First-principles data

Within HISS, Zn2CaN2 (space group P-3m1) (structure relaxed at the r²SCAN level) is found to have a theoretical minimum direct energy gap of 2.62 eV. In experiments on it, the band gap is 1.98 eV (trigonal, isostructural to CaMg2N2, ceramic, 10 K, photoluminescence).
Na2CdSnS4 (space group C2) was studied in revPBE+D3 (remark: it relaxed far from the starting structure), where its average volume per atom equals 21.3 Å³/atom.
Within RPBE, BSb (space group F-43m) is found to have an E_f of 0.35 eV atom⁻¹.
MnSO4 (space group Cmcm) was studied in PBE0, where its average volume per atom equals 12.3 Å³/atom. In experiments on it, the volume is 12.09 Å³/atom (diffraction).
MgCu2-type Al2La was studied in optB86b-vdW, where its average volume per atom equals 22.1 Å³/atom.
Co3Al2Si3O12 (space group Ia-3d) was studied in HSEsol, where its theoretical VBM–CBM gap equals 4.85 eV.
Within r2SCAN0, chalcopyrite GaLiTe2 (space group I-42d) is found to have a theoretical VBM–CBM gap of 3.39 eV. Experimentally, GaLiTe2 (I-42d) has a band gap of 2.31 eV (chalcopyrite).
Within rev-vdW-DF2, 1T-VSe2 (space group P-3m1) is found to have an E_f of -0.71 eV atom⁻¹.
Within HSEsol, Si-wadeite (K2Si4O9) is found to have a theoretical VBM–CBM gap of 6.63 eV.
NaAsS2 (space group P21/c) was studied in DFT-HSE06, where its unit-cell parameter a equals 5.959 angstrom, its lattice constant b equals 11.627 angstrom, its lattice parameter c equals 5.585 angstrom and its β equals 89.94 degrees.
Within optB86b-vdW, SmNaP2S6 (space group P21/c) is found to have an E_f of -0.99 eV atom⁻¹.
Within r2SCAN0, cubic ZrBaO3 (space group Pm-3m) (structure relaxed at the r²SCAN level) is found to have a theoretical minimum direct energy gap of 6.11 eV. When it is measured, the smallest direct gap is 5.3 eV (cubic perovskite, Γ-Γ).
Within DFT-r2SCAN, CsOH (space group Cmc21) is found to have an E_f of -1.41 eV atom⁻¹. When CsOH (II) is measured, the formation enthalpy is -407 kJ/mol.
Cd4As2I3 (space group Pa-3) was studied in rVV10, where its E_f equals -0.35 eV atom⁻¹.
rhombohedral B4C (space group R-3m) was studied in rev-vdW-DF2, where its rigidity modulus μ of the isotropic aggregate equals 175 GPa, its orientation-averaged Young's modulus equals 418 GPa, its isotropic Poisson's ratio equals 0.195, its elastic modulus C11 equals 499 GPa, its elastic modulus C12 equals 117 GPa and its elastic modulus C13 equals 75.8 GPa. When it is measured, the shear modulus is 188 GPa (ceramic, hot pressed), the Young's modulus is 441 GPa (ceramic, hot pressed) and the Poisson's ratio is 0.17 (298 K).
Within LC-ωPBE, LiGaS2 (space group Pna21) (on the r2SCAN structure) is found to have a theoretical VBM–CBM gap of 9.28 eV. As measured, it has a band gap of 4.15 eV.
double perovskite WMgBa2O6 was studied in SCAN, where its E_f equals -3.02 eV atom⁻¹.
Within HSEsol, alpha-SnSe is found to have an average volume per atom of 26.2 Å³/atom. In the lab, SnSe (Fm-3m) shows a volume of 27.27 Å³/atom (diffraction).
Within MS2, rock salt CaSe is found to have an average volume per atom of 26.0 Å³/atom.
Within BLYP, ZnMn2As2 (space group P-3m1) is found to have a Mn spin moment of 3.68 Bohr magnetons.
ferroelectric NbLiO3 was studied in PBE+D3, where its electronic dielectric constant equals 5.34. Experimentally, NbLiO3 (R3c) has an electronic permittivity of 4.5 (single crystal, at 1060 nm, square of refractive index at 1.06 um).
pyrite CoS2 was studied in MACE-MPA-0 (a learned potential that was trained on PBE), at its own relaxed structure and not DFT's, where its average volume per atom equals 13.6 Å³/atom. As measured, it has a volume of 14.16 Å³/atom (295 K, diffraction).
Within DFT-HSE06, Ti4BaO9 (space group Pmmn) is found to have an E_f of -3.23 eV atom⁻¹.
Within DFT-PBEsol, ErBiW2O9 (space group Pnma) (remark: 4f levels left out) is found to have a theoretical minimum direct energy gap of 2.99 eV.
orthorhombic FeHoO3 was studied in revPBE, where its εs equals 53.7.
MgCaSi (space group Pnma) was studied in revPBE+D3, where its longitudinal velocity of sound equals 7.03 km s⁻¹, its transverse sound velocity equals 4.41 km s⁻¹ and its Debye temperature (ΘD) equals 518 K.
Within DFT-PBE, Cu2ZnSnSe4 (space group I-42m) (remark: the same as without the splitting, since it is a metal in PBE) is found to have a frequency of the highest optical mode at Γ with LO–TO splitting of 213 cm⁻¹.
GdB6 (space group Pm-3m) was studied in DFT-r2SCAN, where its unit-cell parameter a equals 4.100 angstrom. When GdB6 (Pm-3m) is measured, a = 4.108 Å (cubic, CsCl type).
NASICON-type RbTi2P3O12 was studied in rVV10, where its average volume per atom equals 13.5 Å³/atom. In the lab, RbTi2P3O12 (R-3c) shows a volume of 12.97 Å³/atom (295 K, diffraction).
GGG (Ga5Gd3O12) was studied in r2SCAN+D4, where its bulk elastic modulus equals 177 GPa. Experimentally, it has a bulk modulus of 168 GPa (garnet, single crystal, from measured elastic constants, Brillouin scattering).
alpha-TeO2 (r2SCAN-D4 optimized structure) was studied in DFT-r2SCAN (remark: of the electrons alone, at long wavelengths), where its n equals 2.26 and its double refraction equals 0.146. Experimentally, it has a refractive index of 2.35 and a size of the birefringence of 0.16 (paratellurite, single crystal, at 589 nm).
ThRh3 (space group Pm-3m) was studied in r2SCAN-L, where its E_f equals -0.71 eV atom⁻¹. When it is measured, the formation enthalpy is -241 kJ/mol (high-temperature direct synthesis calorimetry).